Simulation summary

formula; symmetry; case; theory; remark; result; lab value
CrTi4; I4/m; -; r2SCAN meta-GGA; -; density of states within about 0.2 eV of the Fermi energy 1.291 states/eV per atom; -
wurtzite BAs; P63mc; +1% biaxial strain in the (10-10) plane; r2SCAN meta-GGA; -; volume 13.9 Å3/atom; unstrained BAs (F-43m): volume = 13.63 Å³/atom (diffraction)
Ca4N2ClI; P-6m2; -2% [11-20] uniaxial strain; PET-OMat-S (machine-learned potential); -; lowest optical phonon frequency at Γ (imaginary shown as negative) 59.55 cm⁻¹; -
HfTaCN; Pmma; -; GGA-PBEsol; -; E_form -1.08 eV/atom; -
Zn2SiO4; Imma; -; HISS; -; lowest optical phonon frequency at Γ (imaginary shown as negative) 105.2 cm⁻¹; -
Ga2Au3CuCa4; Cm; -; GGA-PBEsol; -; volume 21.8 Å3/atom; -
InZnTi4N2; P-6m2; -2% [1-100] uniaxial strain; HSE06 hybrid DFT; -; calculated bandgap 0.00 eV; -
NbAlO4; F-43m; -; GGA-PBEsol; -; "lowest optical phonon frequency at Γ (imaginary shown as negative) 49.57 cm⁻¹; orientationally averaged electronic relative permittivity εr,∞ 2.314; directionally averaged long-wavelength refractive index 1.521; birefringence (ne − no) 0.000"; -
BaRbAs; P4/nmm; -; PET-OMat-S+D3(BJ) (machine-learned potential); -; volume 43.0 Å3/atom; -
Pb2BiNbO6; C2/m; -; GGA-PBEsol; without LO-TO splitting; top zone-centre optical mode 718 cm⁻¹; -
CdMgTe2; P4/mmm; -; HSE06 hybrid DFT; -; volume 27.2 Å3/atom; -
Nb2Si3C5; P3m1; -; r2SCAN meta-GGA; -; E_form -0.03 eV/atom; -
BiLaO2Cl2; P4mm; -; r2SCAN meta-GGA; without LO-TO splitting; top zone-centre optical mode 471 cm⁻¹; -
Ti2HfBi; P4/mmm; -; HSE06 hybrid DFT; -; lowest optical phonon frequency at Γ (imaginary shown as negative) 98.24 cm⁻¹; -
ZnRh2In; Fm-3m; -; r2SCAN meta-GGA; -; calculated bandgap 0.00 eV; -
PtTiSSe3; Pm; (100) biaxial strain, ε = +0.75%; rVV10; -; "density of states within about 0.2 eV of the Fermi energy 0.120 states/eV per atom; ΔE vs. the undeformed cell 1.018 meV per atom; ⟨σ∥⟩ (tension positive) 0.970 GPa"; -